SrBiAuSe₃ [P2₁/m] by r²SCAN+rVV10 -> volume 25.9 Å³/atom
LiEuP4O12 [C2/c] by DFT-r2SCAN -> volume 12.6 Å³/atom
NiPdPt [Cmcm] by DFT-r2SCAN -> volume 13.9 Å³/atom
Cs₃Li₂PuCl₉ [P3̄m1] by r²SCAN+U -> volume 29.9 Å³/atom
Li2YNpF8 [I-4] by r²SCAN+U -> volume 12.7 Å³/atom
PtCu₂Sn₄ [R3̄m] by DFT-r2SCAN -> volume 20.4 Å³/atom
HfTi₂GaC [P4/mmm] by DFT-r2SCAN -> volume 15.4 Å³/atom
Ag2SnF8 [C2/m] by DFT-r2SCAN -> volume 14.0 Å³/atom
UTeSe [Pnma] by r²SCAN+rVV10 -> volume 26.3 Å³/atom
NaZnCrF6 [P-31c] by r²SCAN+U -> volume 12.6 Å³/atom
KIrF₅ [C2/c] by DFT-r2SCAN -> volume 15.3 Å³/atom
CaZr2TeO8 [Cmmm] by DFT-r2SCAN -> volume 12.8 Å³/atom
TiCuZnIn [Pmmm] by DFT-r2SCAN -> volume 16.0 Å³/atom
Mg5Ag [R32] by DFT-r2SCAN -> volume 20.7 Å³/atom
CaLa2Co4Ga2 [C2/m] by DFT-r2SCAN -> volume 19.9 Å³/atom
BaSiF₆ [R3̄m] by DFT-r2SCAN -> volume 13.3 Å³/atom [observed: volume = 13.08 Å³/atom (diffraction)]